Simulation summary

Task: estimate the r²SCAN result for the (001) surface of scheelite-type ScVO4 (space group I41/a) (7.9 Å film).
Answer: electron affinity (EA) 5.38 eV

Task: estimate the HSE result for Mg substituting for Li in LiO (space group C2/m) (1 in 24).
Answer: cell parameter a 5.662 angstrom, b-axis lattice constant 3.480 angstrom, lattice parameter c 3.925 angstrom, average distance from the dopant site to its 5 nearest neighbors 2.014 angstrom and relative change in volume per atom 2.137 %

Task: estimate the optB86b-vdW result for the (100) surface of SrMgIn3 (space group I-4m2) (9.3 Å film).
Answer: vacuum work function 3.75 eV

Q: What does r²SCAN give for a neutral vacant Sc site in ScHfMo4 (space group F-43m) (24-atom supercell)?
A: The density of states within about 0.4 eV of the Fermi energy is 0.920 states/eV per atom.

Task: estimate the mTASK result for an atomically thin sheet of HfZr2S3Se3 (remark: doubtful).
Answer: VBM depth below vacuum 6.22 eV

Task: estimate the r²SCAN result for the (001) Y2InN surface (space group Cmcm) (12.0-Å-thick slab).
Answer: calculated energy band gap 0.00 eV

Q: What does HSE give for the (010) PbSnSTe surface (space group P2_1/m) (6.5-Å-thick slab)?
A: The VBM depth below vacuum is 4.70 eV.

Task: estimate the optB88-vdW result for CaAg3Ga2 (space group P6/mmm).
Answer: density of states within about 0.4 eV of the Fermi energy 0.407 states/eV per atom

Q: What does r²SCAN give for CrCoPt2 (space group P4/mmm)?
A: The cell parameter a is 3.861 angstrom and the lattice parameter c is 3.727 angstrom.
Experiment gives it a = 3.819, c = 3.746 Å (diffraction).

Q: What does GGA-PBEsol give for ordered Rb0.5K0.5Cl (space group Fm-3m)?
A: The incompressibility is 22 GPa.
When Rb0.5K0.5Cl (alloy, rock salt, Fm-3m) is measured, the bulk modulus is 16.9 GPa (300 K, adiabatic, from single-crystal constants, resonance).

Q: What does HSE12 give for Mo replacing Cr in Cu4CrSe4 (space group I-42m) (1-in-4 replacement)?
A: The net spin magnetisation per cell is 8 μB and the largest atomic spin magnetic moment is 3.265 μB.

Q: What does PET-MAD-S 1.6 (machine-learned potential) give for neutral Au on the Pt site in MgPtAu6 (space group C2/m) (32-atom supercell, elemental reference states)?
A: The defect formation energy is 0.28 eV.

Q: What does GGA-PBEsol give for the (0001) Co2Si3 surface (space group P-3m1) (13.9-Å-thick slab)?
A: The density of states within about 0.2 eV of the Fermi energy is 0.402 states/eV per atom, the spin polarization ratio near the Fermi energy is 18.92 % and the largest atomic spin magnetic moment is 0.369 μB.

Q: What does r²SCAN give for W replacing Ti in HfTiCu2Ge4 (space group P4mm) (1-in-4 replacement)?
A: The energy of substitution is 1.72 eV.

Q: What does r²SCAN give for Ag replacing Ni (site 1 of 3) in CrNi7 (space group P-6m2) (1-in-21 replacement)?
A: The density of states within about 0.4 eV of the Fermi energy is 1.267 states/eV per atom, the spin polarization ratio near the Fermi energy is -28.94 % and the largest atomic spin magnetic moment is 2.720 μB.

Q: What does HSE give for S replacing Se (3-fold site) in a sheet of hafnium triselenide (HfSe3) (1-in-48 replacement)?
A: The VBM depth below vacuum is 5.84 eV.

Task: estimate the r²SCAN+rVV10 result for Se substituting for O (next to 2 Ru and 1 W) in RuWO5 (space group Amm2) (1 in 20) (remark: doubtful: the cells may differ in a second way, such as a distortion that only some of them made, so their differences needn't come from the stated change).
Answer: energy of substitution 3.61 eV

Q: What does r²SCAN+D3(BJ) give for TiHf2TaSe8 (space group P2/m)?
A: The density of states within about 0.4 eV of the Fermi energy is 0.340 states/eV per atom.

Task: estimate the r²SCAN result for the (001) Pd8AuIn2 surface (space group C2/m) (12.1-Å-thick slab).
Answer: E_surf 1.50 J/m^2

Task: estimate the r²SCAN+D3(BJ)-ATM result for the (001) Ti2Nb3N5 surface (space group C2/m) (4.8-Å-thick slab).
Answer: E_surf 2.39 J/m^2

Q: What does HSE12s give for the (11-20) surface of PdPbF6 (space group R-3m) (3.7 Å film)?
A: The calculated direct band gap is 3.914 eV.

Q: What does PET-OMAD-S (machine-learned potential) give for Zr replacing Sc in Sc2PdAu (space group P4/mmm) (1-in-16 replacement)?
A: The energy of substitution is 0.68 eV.

Task: estimate the r²SCAN+SOC result for a neutral Al-on-Cu antisite (site 3 of 3) in Ca2Cu4AlGe3 (space group P-4m2) (30-atom cell) (remark: doubtful).
Answer: density of states within about 0.4 eV of the Fermi energy 0.325 states/eV per atom

Q: What does r²SCAN give for ScCu5Ga7 (space group Cm)?
A: The cell parameter a is 9.820 angstrom, the b-axis lattice constant is 8.677 angstrom and the lattice parameter c is 5.123 angstrom.